compound & symmetry & system & method & remark & result & measured \\
\hline
Cr$_3$CoS$_4$Br$_4$ & - & two-dimensional structure, uniaxial strain of +2.4% parallel to the shortest primitive vector & DFT-PBEsol & - & workfunction 5.83 eV & - \\
ordered Si$_{0.5}$Ge$_{1.5}$N$_2$O & P1 & uniaxial strain ε = -1.6% along [010] & PBE0@PBE & - & calculated electronic band gap 5.39 eV & - \\
MnPtNi & P3m1 & - & DFT-PBEsol & not the ground state & net magnetization 1.45 μB per atom & - \\
SiSe$_2$ (silicon diselenide) & Ibam & uniaxial strain ε = -2.4% along [001] & PBE+D3(BJ) & - & average volume per atom 26.3 Å³ per atom & unstrained SiSe2 (Ibam): volume 28.25 Å³/atom (diffraction) \\
MoCu & R$\bar{3}$m & - & DFT-PBE & - & formation energy 0.36 eV atom⁻¹ & - \\
monoclinic Zn3SSeTe & Cm & uniaxial [010] strain of -1.6% & HSE06@PBE & - & calculated lowest direct band-gap energy E$_{dir}$ 1.787 eV & - \\
GeZr$_3$O$_8$ & R$\bar{3}$m & - & SevenNet-0 (machine-learned potential) & without LO-TO splitting & top zone-centre optical mode 577 cm-1 & - \\
In2Ga3Sb5 & C2 & - & r2SCAN+SOC & - & softest optical mode frequency at q = 0 (negative if unstable) 59.07 cm-1 & - \\
Sn$_6$C$_5$Ge & P3m1 & - & DFT (LDA) & - & average volume per atom 17.2 Å³ per atom & - \\
Zr$_4$C$_3$N & R$\bar{3}$m & - & DFT-PBE & - & average volume per atom 13.0 Å³ per atom & - \\
Zr2In3Al3 & P-4m2 & - & DFT-r2SCAN & - & density of electronic states g(E) within roughly 0.2 eV on either side of the Fermi level 0.494 states/eV per atom & - \\
LuAgS$_2$ & I4$_1$/amd & - & DFT-PBE & - & effective mass of electrons 0.26 mₑ & - \\